Formula, Space group, Case, Functional, Remark, Result, experiment
MnNiY, Pmma, -, r²SCAN, -, density of states within about 0.2 eV of the Fermi level 1.147 states/eV per atom, -
HfSe8TaZr2, P2/m, +2.4% uniaxial deformation along [100], optB88-vdW, -, volume 25.3 Å³/atom, -
orthorhombic nickel germanide, Pnma, "(001) biaxial strain, ε = -1%", r²SCAN, -, lattice constant a 5.272 Å; lattice constant b 3.399 Å; lattice constant c 5.867 Å; density 8.296 g/cm³; mean distance to the nearest neighbour 2.319 Å; shortest distance from Ni to its first shell of neighbours 2.319 Å, "NiGe (Pnma): a = 5.381, b = 3.428, c = 5.811 Å (on the paper's own axes)"
Ba2MnS6U, Fm-3m, -, GGA-PBEsol, -, magnetic moment 0.50 μB/atom, -
Cd2Pb3Se5, R-3m, -, r²SCAN, -, hole mass (harmonic mean over directions) 0.493 m_e, -
ruthenium tetroxide (RuO4), C2/c, "(100) biaxial strain, ε = -1%", GW (G0W0@r2SCAN), -, calculated smallest direct gap 4.847 eV, -
C8H6Cl4, P-1, in the C8H6Br4 lattice, HSE06+BSE, -, binding energy of the lowest direct exciton 1.785 eV; energy of the lowest bright exciton 3.493 eV; refractive index at 589 nm with excitons 1.849, -
C6H6S6, P21/c, -, HSE06+D3(BJ), -, electron effective mass 1.42 m_e, -
rutile vanadium dioxide, -, sheared by +4.5% between the [001] and [100] axes, r2SCAN+D3(BJ), -, density of states within about 0.2 eV of the Fermi level 0.453 states/eV per atom; spin polarisation near the Fermi level 100 %; largest spin moment on one atom 0.947 μB; energy relative to the unstrained cell 8.174 meV/atom; shear stress 5.964 GPa, -
Fe6P4Zr, P-6m2, -, TASK, -, density of states within about 0.4 eV of the Fermi level 0.580 states/eV per atom, -
Hg2LiSe4Tl, I-42m, -, GGA-PBEsol, -, elastic constant C44 17.97 GPa; Poisson's ratio (Hill average) 0.359; longitudinal speed of sound in a polycrystal 2.800 km/s; transverse speed of sound in a polycrystal 1.314 km/s; elastic Debye temperature 145.2 K, -
GeSn, F-43m, -, GFN1-xTB (tight binding), -, volume 28.3 Å³/atom, -
Ni4Cd3Al, I4/mmm, -, DFT-LDA, -, formation energy -0.11 eV/atom, -
AlMnNi5, P4/mmm, -, rev-vdW-DF2, not the ground state; doubtful: it includes the strain energy of another functional's geometry, formation energy -0.07 eV/atom, -
BPd3Sr, Imma, in the SrNi3B lattice, DFT-LDA, -, density of states within about 0.2 eV of the Fermi level 0.277 states/eV per atom, -
CrF4Pb, C2/m, -, optPBE-vdW, -, volume 16.2 Å³/atom, -
In4S2Se, R-3m, -, rVV10, -, volume 26.1 Å³/atom, -
Bi2CdSn, Fm-3m, -, GGA-PBEsol, -, calculated band gap 0.00 eV, -
Ni3SnZn2, P-3m1, sheared by +3.6% between the [11-20] and [0001] axes, GGA-PBEsol, -, density of states within about 0.2 eV of the Fermi level 0.504 states/eV per atom; energy relative to the unstrained cell 1.909 meV/atom; shear stress 1.333 GPa, -
F6HfV, I4/mmm, -, r²SCAN, -, formation energy -3.74 eV/atom, -
In3S4, Fd-3m, -, r²SCAN, -, volume 24.1 Å³/atom, volume = 22.02 Å³/atom (diffraction)
Cu2LuMg, P4/mmm, -, MACE-MPA-0 (machine-learned potential), -, volume 17.9 Å³/atom, -
CoPd2Si4Ti2, P-3m1, -, DFT-LDA, -, volume 14.9 Å³/atom, -
OsV2, P-3m1, -, r²SCAN, -, formation energy -0.36 eV/atom, -